First-principles data

With PET-OMat-S (machine-learned potential), we obtain for C40 NbSi2 in P6422 a C44 of 117.1 GPa, a ν_VRH of 0.210, a longitudinal sound velocity vl (polycrystalline) of 7.751 km/s, a S-wave velocity of the polycrystalline material of 4.694 km/s and a θD^el of 629.1 K. As measured, it has a C44 of 145.3 GPa (single crystal, resonant ultrasound spectroscopy), a Poisson's ratio of 0.18 (295 K, resonant ultrasound) and a Debye temperature of 608 K (calorimetric, low-temperature specific heat).
With HSE06+D3, we obtain for C12H7NO3 in P-1 (under 1 GPa pressure) a computed bandgap energy of 2.9 eV.
Calculations on ScIn3C3 in P63/mmc with DFT (PBEsol) yield a Voigt–Reuss–Hill shear modulus of 73.79 GPa, a Hill Young's modulus EH of 185.0 GPa, a C11 of 257.8 GPa, a C12 of 112.7 GPa and a C13 of 59.47 GPa.
With SevenNet-0 (machine-learned potential), we obtain for YCu2O4 in I4_1/a ((001) in-plane biaxial strain of -1.5%) a volume per atom of 11 Å³/atom.
With optB88-vdW, we obtain for PdB in Cmcm a density of states within about 0.2 eV of the Fermi energy of 0.387 states/eV per atom and an average vF of 5.264 10⁵ m/s.
Calculations on CsNa2NbO4 in I-42m with hybrid DFT (HSE06) yield a volume per atom of 18 Å³/atom.
Calculations on Fe2PdPtTe8 in C2/m (+2% (001) biaxial strain, out-of-plane dimension fixed) with PET-OMat-S (machine-learned potential) yield a ΔE vs. the undeformed cell of 5.368 meV atom⁻¹ and an average of the two in-plane principal stresses (tension taken as positive) of 1.651 GPa.
With DD-r²SCANH, we obtain for K5H4F in R-3m a computed lowest direct band-gap energy E_dir of 6.577 eV and a median optical transition energy of 10.98 eV.